First-principles data

* CoAl<sub>3</sub> (P4/mmm), +2.4% strain along [100], no Poisson relaxation: WC electronic DOS in a window of about ±0.2 eV centered on the Fermi energy 0.487 states/eV per atom, mean Fermi velocity ⟨v<sub>F</sub>⟩ 5.515 10⁵ m/s
* Janus SnSSe: PBE+D3(BJ) (remark: doubtful) ε(0) 18
* CoNiCuAl3 (Pm), -1.5% biaxial strain in the (010) plane: DFT (PBEsol) electronic DOS in a window of about ±0.4 eV centered on the Fermi energy 0.419 states/eV per atom, spin polarization near the Fermi level -6.31 %, max. atomic spin moment m<sub>s</sub> 0.421 μ_B, elastic strain energy 2.872 meV/atom, mean in-plane stress (negative in compression) -2.578 GPa
* wurtzite ZnTe (P63mc), +1.5% biaxial strain in the (0001) plane: DFT-LDA computed energy gap 1.1 eV; vs lab value: ZnTe (P63mc): band gap = 2.3 eV (nanostructure, micro-photoluminescence of single nanowires at room temperature)
* Co<sub>7</sub>Cu<sub>3</sub> (Amm2), uniaxial strain ∥ [010]: +1%: DFT (PBEsol) maximum distance from Co to its first-shell neighbors 2.558 Å, average Poisson strain -0.292 %
* Al2B4N5P (Cm), at 0.5 GPa: r2SCAN+rVV10 maximum distance from Al to its first-shell neighbors 1.851 Å, ΔV/V -1.403 %
* Ba<sub>2</sub>In<sub>2</sub>O<sub>5</sub> (I4/mmm): MACE-MPA-0 (machine-learned potential) formation energy from the elements -2.1 eV per atom
* Pb<sub>3</sub>Ge (C2/m): DFT-LDA (remark: without LO-TO splitting) highest-frequency Γ mode without LO–TO splitting 113 cm-1
* PbTi<sub>2</sub>SnS<sub>6</sub> (P4/mmm): SevenNet-0 (machine-learned potential) volume per atom 21 Å^3/atom
* ScPb<sub>2</sub>TaO<sub>6</sub> (Pmm2), under biaxial strain of +0.5% in the (001) plane: DFT (PBEsol) (remark: without LO-TO splitting) highest-frequency Γ mode without LO–TO splitting 735 cm-1; vs lab value: unstrained ScPb2TaO6 (Fm-3m): highest zone-centre phonon = 823 cm⁻¹ (single crystal, Raman scattering)
* Ba2HfNbO6 (P4/mmm, No. 123), +4.5% [001]/[110] shear strain: DFT (PBEsol) electronic DOS in a window of about ±0.2 eV centered on the Fermi energy 0.217 states/eV per atom, elastic strain energy 7.574 meV/atom, shear stress component 3.873 GPa
* ordered Mg<sub>0.5</sub>Cd<sub>0.5</sub>Se<sub>0.75</sub>Te<sub>0.25</sub> (Pmm2): SevenNet-l3i5 (machine-learned potential) bulk elastic modulus 41 GPa